| formula | space group | system | functional | remark | result | measured |
|---|---|---|---|---|---|---|
| Au₂AsPSe₈ | P1 | - | PET-OMat-S+D3(BJ) (machine-learned potential) | - | mean atomic volume 27.0 Å3/atom | - |
| Ra₂BaSr₃Se₆ | Cm | - | HSE | - | mean Sr–neighbor distance (6 nearest neighbors) 3.191 Å; mean Ba–neighbor distance (6 nearest neighbors) 3.275 Å | - |
| GaAl3N3As | P3m1 | -0.8% biaxial strain in the (0001) plane | DFT-LDA | - | mean atomic volume 12.8 Å3/atom | - |
| Nb₅Pt₃ | Cmmm | - | r²SCAN | - | unit cell dimension a 7.001 Å; lattice parameter b 8.814 Å; unit-cell parameter c 4.358 Å; density 12.96 g/cm^3; mean nearest-neighbour distance 2.741 Å | - |
| Au₂N₂C₂SO | Pm | lattice fixed to that of Ag₂N₂C₂SO | DD-r2SCANH | - | calculated band gap 3.53 eV | - |
| CaGeO₃ (calcium metagermanate) | R3̄ | - | TM | - | formation energy from the elements -2.38 eV/atom | CaGeO3 (P-1): formation enthalpy -2.66 eV/atom (298 K, thermochemical tables) |
| Rb₂ZnCl₄ (rubidium zinc chloride) | I4/mmm | - | GGA-PBEsol | - | single-crystal elastic constant C13 15.38 GPa; single-crystal elastic constant C33 42.66 GPa; single-crystal elastic constant C44 5.97 GPa; Voigt-Reuss-Hill Poisson ratio ν_VRH 0.311; polycrystalline longitudinal elastic wave velocity v_l 3.293 km/s; polycrystalline shear wave velocity 1.724 km/s | - |
| YCu₃Ga₂ | Cmmm | - | GGA-PBEsol | - | mean atomic volume 15.2 Å3/atom | - |
| Ga₃Al₂As₄Sb | R3m | - | GGA-PBEsol | - | mean atomic volume 23.9 Å3/atom | - |
| Au₅InF₈ | I4̄m2 | - | HSE | - | mean atomic volume 15.3 Å3/atom | - |
| Y3GaO | Pm-3m | - | MACE-MPA-0 (machine-learned potential) | without LO-TO splitting | top zone-centre optical mode 378 cm-1 | - |
| Zr3MoRu2Si3 | Amm2 | - | r²SCAN | - | density of states N(E) averaged over approximately E_F ± 0.2 eV 0.323 states/eV per atom | - |